Computed values

Calculations on SnTiS4 (space group I-4, No. 82) with GGA-PBEsol (remark: without LO-TO splitting) yield a highest phonon wavenumber at q = 0 (without LO–TO splitting) of 425 cm⁻¹.

Calculations on CuNi7C2 (space group P4/mmm) with PET-OMat-S (machine-learned potential) (remark: without LO-TO splitting) yield a highest phonon wavenumber at q = 0 (without LO–TO splitting) of 725 cm⁻¹.

With GGA-PBE, we obtain for InP a polycrystalline shear modulus in the Voigt-Reuss-Hill approximation of 31.76 GPa, an E_VRH of 81.08 GPa, a C11 of 88.17 GPa, a C12 of 46.49 GPa and a C44 of 42.14 GPa. Measurements on it find a shear modulus of 34 GPa, a Young's modulus of 92 GPa (zincblende, single crystal, 300 K, any direction within (111) plane, derived from measured elastic constants, ultrasound velocity), a C11 of 101.1 GPa, a C12 of 57.6 GPa (single crystal, 298 K) and a C44 of 45.6 GPa.

With GGA-PBEsol, we obtain for InBP2 (space group P3m1) (remark: without LO-TO splitting) a highest phonon wavenumber at q = 0 (without LO–TO splitting) of 700 cm⁻¹.